formula; system; functional; largest local spin magnetic moment μ_spin [Bohr magnetons]; mean in-plane normal stress in the tension-positive convention [GPa]; observed
scheelite-type KRuO4; biaxially strained by +4.5% in the (110) plane; PBEsol; 0.357; 1.444; KRuO4 (I41/a): ordered moment 0.57 μB (for Ru, estimated from a single weak magnetic reflection, at 3.5 K, by neutron diffraction, on a powder)